Q: What does r²SCAN give for CaSc2O4 [No. 62] (remark: without LO-TO splitting)?
A: The top zone-centre optical mode is 693 cm⁻¹.

Task: estimate the r²SCAN+U result for Ni2FeSbO6 [No. 146] (remark: without LO-TO splitting).
Answer: top zone-centre optical mode 699 cm⁻¹

Q: What does r²SCAN give for Mg3ZnTe4 [No. 121] (remark: without LO-TO splitting)?
A: The top zone-centre optical mode is 274 cm⁻¹.

Task: estimate the r²SCAN+D4 result for CdS2O3·2H2O [P21/c] (remark: without LO-TO splitting).
Answer: top zone-centre optical mode 3652 cm⁻¹

Q: What does r²SCANh give for Li3Nb7O19 [No. 176] (remark: without LO-TO splitting)?
A: The top zone-centre optical mode is 995 cm⁻¹.

Task: estimate the r²SCANh result for Hf3SnO8 [P1] (remark: without LO-TO splitting).
Answer: top zone-centre optical mode 781 cm⁻¹

Task: estimate the r²SCAN+U result for forsterite (Mg2SiO4) [Pnma] (remark: without LO-TO splitting).
Answer: top zone-centre optical mode 985 cm⁻¹
Experimentally, Mg2SiO4 (Pnma) has a highest zone-centre phonon of 975 cm⁻¹ (293 K, polarized Raman spectroscopy).

Q: What does r²SCAN0 give for Sr6ScAl(BO3)6 [No. 148] (remark: without LO-TO splitting)?
A: The top zone-centre optical mode is 1383 cm⁻¹.

Q: What does HSE give for CuTaO3 [No. 167] (remark: without LO-TO splitting)?
A: The top zone-centre optical mode is 893 cm⁻¹.

Task: estimate the r²SCAN+U result for MgFeVMo3O14 [P1] (remark: without LO-TO splitting).
Answer: top zone-centre optical mode 1009 cm⁻¹

Task: estimate the r²SCANh result for SnNb2O6 [C2/c] (remark: without LO-TO splitting).
Answer: top zone-centre optical mode 913 cm⁻¹

Q: What does HSE give for BaGa2Sb2O7 [R32] (remark: without LO-TO splitting)?
A: The top zone-centre optical mode is 905 cm⁻¹.

Q: What does HSE give for orthorhombic CaTiO3 (remark: without LO-TO splitting)?
A: The top zone-centre optical mode is 834 cm⁻¹.

Task: estimate the r²SCAN result for Li2ZnSiO4 [No. 31] (remark: without LO-TO splitting).
Answer: top zone-centre optical mode 926 cm⁻¹

Task: estimate the r²SCAN+U result for CrTiSbO6 [No. 102] (remark: without LO-TO splitting).
Answer: top zone-centre optical mode 798 cm⁻¹

Q: What does r²SCAN+rVV10 give for In2TeS2 [No. 109] (remark: without LO-TO splitting)?
A: The top zone-centre optical mode is 349 cm⁻¹.

Task: estimate the r²SCANh result for AsSe2 [No. 5] (remark: without LO-TO splitting).
Answer: top zone-centre optical mode 289 cm⁻¹

Q: What does r²SCAN give for La4Ti2SnO12 [R-3] (remark: without LO-TO splitting)?
A: The top zone-centre optical mode is 735 cm⁻¹.

Task: estimate the HSEsol result for Al2GeTe [No. 122] (remark: without LO-TO splitting).
Answer: top zone-centre optical mode 396 cm⁻¹

Task: estimate the r²SCANh result for Zn2Ti3O8 [P63mc] (remark: without LO-TO splitting).
Answer: top zone-centre optical mode 747 cm⁻¹

Task: estimate the B3LYP result for MgZn2S3 [No. 36] (remark: without LO-TO splitting).
Answer: top zone-centre optical mode 337 cm⁻¹

Q: What does r²SCAN give for scheelite-type AgReO4 (remark: without LO-TO splitting)?
A: The top zone-centre optical mode is 958 cm⁻¹.
Measurements on it find a highest zone-centre phonon of 943 cm⁻¹ (powder, Raman).

Task: estimate the r²SCAN+U result for Fe5(PO4)4 [No. 2] (remark: without LO-TO splitting).
Answer: top zone-centre optical mode 1168 cm⁻¹

Q: What does PBE0 give for CaAs2O6 [No. 162] (remark: without LO-TO splitting)?
A: The top zone-centre optical mode is 776 cm⁻¹.